{"compound": "SbPbPCl", "system": "nanosheet", "method": "BLYP", "remark": "doubtful", "N(E) within ~0.2 eV of EF [states/eV per atom]": 0.316}
{"compound": "Ti3Nb", "space_group": "Pm-3m", "method": "MS2", "remark": "doubtful: it includes the strain energy of another functional's geometry", "ΔEf [eV atom⁻¹]": 0.09}
{"compound": "W2MoTaN4", "space_group": "P3m1", "system": "-3.6% uniaxial strain along [1-100], other dimensions held", "method": "DFT-PBE", "N(E) within ~0.2 eV of EF [states/eV per atom]": 0.301, "E(ε) − E(0) [meV atom⁻¹]": 28.04, "uniaxial stress (+ tensile, − compressive) [GPa]": -25.59}
{"compound": "Cu2CdSnTe4", "space_group": "I-42m", "system": "+2.4% biaxial strain in the (001) plane, other dimensions held", "method": "DFT-PBEsol", "average nearest-neighbor distance [angstrom]": 2.658, "shortest bond length from Cd to its first coordination sphere [angstrom]": 2.854, "distance from cadmium to the furthest atom in its first coordination sphere [angstrom]": 2.854}
{"compound": "In6P5Sb", "space_group": "Cm", "method": "PET-OMAD-S (machine-learned potential)", "VRH shear modulus G [GPa]": 27.44, "modulus of elasticity (Hill average) [GPa]": 71.32}
{"compound": "InSn5", "space_group": "F222", "method": "DFT-PBE", "distance from indium to the furthest atom in its first coordination sphere [angstrom]": 3.227}
{"compound": "ordered Hf0.25Zr0.75O2", "space_group": "P-4m2", "system": "+0.75% biaxial strain in the (001) plane", "method": "DFT-PBE", "conduction-band effective mass [m₀]": 0.88}
{"compound": "V2O5", "system": "nanosheet, -0.75% biaxial strain in its plane", "method": "PBEsol+U", "IP [eV]": 8.81}
{"compound": "TiTaAlC", "space_group": "P-3m1", "system": "+3% biaxial strain in the (0001) plane, other dimensions held", "method": "PET-OMat-S (machine-learned potential)", "E(ε) − E(0) [meV atom⁻¹]": 28.34, "average in-plane stress (tensile positive) [GPa]": 9.924}
{"compound": "CaTl2Si2", "space_group": "P4mm", "method": "DFT-PBEsol", "density [g/cm3]": 5.900, "average nearest-neighbor distance [angstrom]": 2.827, "unit cell dimension a [angstrom]": 4.476, "lattice parameter c [angstrom]": 7.095, "average Tl-site bond length (10 nearest neighbors) [angstrom]": 3.084}
{"compound": "CuFe2S4", "space_group": "Fd-3m", "system": "at 1.5 GPa", "method": "DFT-PBEsol", "N(E) within ~0.4 eV of EF [states/eV per atom]": 0.937, "spin polarisation of the electronic states near the Fermi level [%]": -52.96}
{"compound": "NbOCl3", "space_group": "P-421m", "system": "+2.4% uniaxial strain along [100]", "method": "rev-vdW-DF2", "remark": "doubtful: the differences between the cells may be largely numerical noise or rounding", "conduction-band effective mass [m₀]": 5.76}
{"compound": "ordered Cd0.5Zn0.5Se0.25S0.25Te0.5", "space_group": "P3m1", "method": "Stillinger-Weber (force field)", "VRH shear modulus G [GPa]": 28.28, "modulus of elasticity (Hill average) [GPa]": 72.96, "elastic modulus C11 [GPa]": 94.57, "elastic modulus C12 [GPa]": 38.53, "elastic modulus C13 [GPa]": 37.40, "elastic modulus C33 [GPa]": 105.8}
{"compound": "c-BN", "system": "+1% biaxial strain in the (001) plane", "method": "DFT-PBE", "softest optical mode frequency at q = 0 (negative if unstable) [1/cm]": 1005, "average high-frequency dielectric constant": 4.632, "n∞ (orientational average)": 2.152, "birefringence n∥ − n⊥ relative to the optic axis": -0.016, "measured": "unstrained BN (F-43m): electronic permittivity = 4.5; unstrained BN (cubic (zincblende), F-43m): refractive index = 2.117 (at 589 nm, 300 K); unstrained BN (hexagonal layered (hBN), P63/mmc): size of the birefringence = 0.9 (single crystal, at 250 nm, optically negative, imaging spectroscopic ellipsometry)"}
{"compound": "Ni3In5Sn3Sb", "space_group": "Amm2", "method": "DFT (LDA)", "N(E) within ~0.4 eV of EF [states/eV per atom]": 0.419}
{"compound": "ordered GaP0.75Sb0.25", "space_group": "Amm2", "method": "SevenNet-l3i5 (machine-learned potential)", "VRH shear modulus G [GPa]": 33.54, "modulus of elasticity (Hill average) [GPa]": 85.04, "VRH Poisson's ratio": 0.268, "estimated Vickers hardness (empirical correlation) [GPa]": 5.064, "vL (polycrystal) [km/s]": 4.848, "vt (polycrystal) [km/s]": 2.730}
{"compound": "cubic Cs2AgInCl6", "method": "PBE+D3(BJ)", "remark": "without LO-TO splitting", "maximum zone-center phonon frequency (no LO-TO splitting) [1/cm]": 271, "measured": "highest zone-centre phonon = 298 cm⁻¹ (powder, Raman spectroscopy)"}
{"compound": "Pb2ZrTiO6", "space_group": "Fm-3m", "method": "DFT-PBEsol", "remark": "doubtful", "conduction-band effective mass [m₀]": 0.71}
{"compound": "Cs2SnBr6", "space_group": "Fm-3m", "system": "on the lattice of Cs2SnI6", "method": "HSEsol", "calculated bandgap energy [eV]": 2.79}
{"compound": "ordered Si1.5Ge0.5C", "space_group": "P3m1", "system": "at 15 GPa", "method": "MACE-MPA-0 (machine-learned potential)", "volume [A^3/atom]": 12.1}
{"compound": "hexagonal BaTiO3", "space_group": "P63/mmc", "system": "-1% uniaxial strain along [1-100]", "method": "DFT-PBE", "softest optical mode frequency at q = 0 (negative if unstable) [1/cm]": -158.9}
{"compound": "Ir2Co5Ni", "space_group": "C2/m", "method": "DFT (LDA)", "net magnetization [μB/atom]": 0.96}
{"compound": "ordered Sn0.25Ge0.75", "space_group": "P63mc", "system": "+1.5% uniaxial strain along [0001]", "method": "DFT-r2SCAN", "calculated bandgap energy [eV]": 0.00}
{"compound": "AlMoCo6", "space_group": "P4/mmm", "method": "RPBE", "net magnetization [μB/atom]": 0.52}